Calculated properties

When the (10-10) face of WP (P63mc) (slab thickness = 5.2 Å) is calculated with DFT (PBEsol), the mean distance to the nearest neighbour is 2.438 Å, the distance between the film's outermost nuclei is 4.313 Å and the shortest distance between two atoms is 2.409 Å.
We ran PBE+D3(BJ) on a neutral Te vacancy in PtSeTe (P3m1) (27-atom cell, from the pure elements) and found that its defect formation energy is 2.54 eV.
When the (11-20) face of ordered ZnSe0.5Te0.5 (P3m1) (slab thickness = 4.1 Å) is calculated with HSE06@PBE, the calculated band gap is 3.61 eV. As measured, bulk ZnSe0.5Te0.5 (alloy, F-43m) has a band gap of 2.3 eV.
When substitutional Ge on the B site (next to 4 N) in B4N3As (Pmm2) (Ge doping level: 25%) is calculated with MS2, the density of states within about 0.4 eV of the Fermi level is 0.109 states/eV per atom.
When Bi2O2Se (I4/mmm) is calculated with MACE-MPA-0 (machine-learned potential), the volume is 19.1 Å³ per atom. When it is measured, the volume is 18.49 Å³/atom (diffraction).
When ordered Ga0.5Al0.5As0.5Sb0.5 (P3m1) is calculated with DFT (LDA), the energy of formation is -0.25 eV per atom.
We ran DFT (PBEsol) on the (001) face of FeSi-type MnSi (slab thickness = 9.1 Å) and found that its work function is 4.32 eV.
When CoCu3Sn4 (P-3m1) is calculated with SevenNet-l3i5 (machine-learned potential), the lowest optical phonon at the zone centre (negative if imaginary) is 58.65 cm⁻¹.